| Crystal | Space group | System | Theory | Remark | Result | lab value |
|---|---|---|---|---|---|---|
| TaTiSi2C4 | P3m1 | - | PET-OMAD-S (machine-learned potential) | - | stiffness matrix element C44 48.13 GPa; Poisson's ratio (Hill) 0.317; longitudinal acoustic velocity (polycrystalline average) 7.206 km s⁻¹; S-wave velocity of the polycrystalline material 3.732 km s⁻¹; Debye temperature from elastic constants 543.9 K | - |
| trigonal In₂Ga₂Sb₃As | P3m1 | +3% equibiaxial strain in (0001) | r2SCAN | - | density of states N(E) averaged over approximately E_F ± 0.2 eV 0.066 states/eV per atom; E_strain 17.03 meV/atom; mean biaxial stress (tension positive) 2.829 GPa | - |
| orthorhombic Li₂BaSnTe₂Se₂ | Fmm2 | at the lattice parameters of Li₂SrSnTe₂Se₂ | N12-SX | - | calculated direct gap E_g,dir 1.760 eV | - |
| orthorhombic PbHg₂ZnTeS₃ | Pmm2 | - | r2SCAN | - | V/N 29 Å^3/atom | - |
| rhombohedral PbZn₄S₄Te | R3m | - | TASK | - | density of states N(E) averaged over approximately E_F ± 0.2 eV 0.098 states/eV per atom | - |
| trigonal Ga₂AlNAs₂ | P3m1 | - | HSE06 | - | V/N 19 Å^3/atom | - |
| orthorhombic Cd₂TiSe₂S₂ | Fmm2 | - | TASK | - | electron band mass 0.70 m0 | - |
| alpha-SnS | Pnma | -3% equibiaxial strain in (001) | HISS | - | calculated E_gap 1.4 eV | unstrained SnS (herzenbergite, Pnma): band gap = 1.1 eV (indirect) |
| orthorhombic W₂IrCuAl₂ | F222 | - | vdW-DF-cx | - | density of states N(E) averaged over approximately E_F ± 0.2 eV 0.394 states/eV per atom | - |
| cubic ScCu₂In | Fm3̄m | at the lattice parameters of GdCu₂In | HSE12s | - | calculated E_gap 0.0 eV | - |
| orthorhombic GaAlIn₂NAs₃ | Pmm2 | - | HSE06 | - | density of states N(E) averaged over approximately E_F ± 0.2 eV 0.016 states/eV per atom | - |
| SrHf2Pt2 | I4/mmm | - | MS2 | - | density of states N(E) averaged over approximately E_F ± 0.2 eV 0.582 states/eV per atom | - |
| rock-salt TiN | Fm3̄m | -1% equibiaxial strain in (111) | GFN1-xTB (tight binding) | without LO-TO splitting | highest optical phonon frequency at Γ 296 cm-1 | - |
| monoclinic ScBiO₄ | P2/c | - | r2SCAN | - | ΔH_f -2.1 eV/atom | - |
| B3N2P | Imm2 | - | SOGGA11 | - | V/N 8 Å^3/atom | - |
| CdZnSi2SbP3 | P1 | at 8 GPa | HSE06 | - | V/N 20 Å^3/atom | - |
| cubic ScCo₄Zn | F4̄3m | +3% axial strain in the [111] direction | HSE06 | - | V/N 14 Å^3/atom | - |
| trigonal Ba₃Se₂Te | P3̄m1 | - | PBEsol | - | Debye temperature from elastic constants 199.5 K | - |
| tetragonal MoNi₂Ru | P4/mmm | - | PBEsol | - | ρ_0λ averaged over transport directions 4.934 10⁻¹⁶ Ω m²; in-plane ρλ product 4.543 10⁻¹⁶ Ω m²; ρλ along the c-axis 5.958 10⁻¹⁶ Ω m²; Poisson's ratio (Hill) 0.315; longitudinal acoustic velocity (polycrystalline average) 6.339 km s⁻¹; S-wave velocity of the polycrystalline material 3.296 km s⁻¹ | - |
| tetragonal La₃ZnCd₂ | P4/mmm | - | PET-MAD-S 1.6 (machine-learned potential) | without LO-TO splitting | highest optical phonon frequency at Γ 110 cm-1 | - |
| Ba4Zr3PbO12 | Im-3m | - | r2SCANh | - | V/N 15 Å^3/atom | - |
| tetragonal LiCa₂NTe | P4/mmm | - | r2SCAN | - | V/N 20 Å^3/atom | - |
| rhombohedral CuAuSn | R3̄m | - | PET-MAD-S 1.6 (machine-learned potential) | - | G_Hill 18.16 GPa; Young's modulus E in the Hill approximation 51.13 GPa; stiffness matrix element C11 132.6 GPa; stiffness matrix element C12 76.85 GPa; stiffness matrix element C13 69.80 GPa; stiffness matrix element C33 130.7 GPa | - |
| tetragonal YScSe₂ | P4/mmm | - | MS-B86bl | - | density of states N(E) averaged over approximately E_F ± 0.2 eV 0.573 states/eV per atom; mean magnitude of the group velocity on the Fermi surface 6.651 10⁵ m/s | - |
| orthorhombic TiAgAl | Immm | - | SCAN | - | density of states N(E) averaged over approximately E_F ± 0.2 eV 0.873 states/eV per atom | - |
| monoclinic GeSbTe₃ | P2₁/m | - | LDA | - | lowest zone-centre optic mode frequency (negative when imaginary) 42.11 cm-1 | - |
| cubic Li₂RuIn | F4̄3m | - | HSE12 | - | density of states N(E) averaged over approximately E_F ± 0.2 eV 0.354 states/eV per atom; mean magnitude of the group velocity on the Fermi surface 6.256 10⁵ m/s; G_Hill 28.52 GPa; Young's modulus E in the Hill approximation 76.76 GPa; stiffness matrix element C11 98.54 GPa; stiffness matrix element C12 75.12 GPa | - |
| monoclinic Ta₂Nb₄CN₂ | C2 | - | PBEsol | - | V/N 13 Å^3/atom | - |
| rhombohedral Ca₂CdTeO₆ | R3 | - | r2SCAN | - | calculated E_gap 2.7 eV | Ca2CdTeO6 (P21/c): band gap = 3.9 eV (powder, diffuse reflectance) |
| Cu2Ta3 | P-3m1 | - | MACE-MPA-0 (machine-learned potential) | - | lowest zone-centre optic mode frequency (negative when imaginary) 60.55 cm-1 | - |
| ZrHf2Ru | P4mm | on the lattice of ZrTa2Ru | PBEsol | - | in-plane ρλ product 6.628 10⁻¹⁶ Ω m²; ρλ along the c-axis 10.79 10⁻¹⁶ Ω m² | - |
| orthorhombic TaNbCo₄B₄ | Cmmm | - | r2SCAN-L | - | V/N 10 Å^3/atom | - |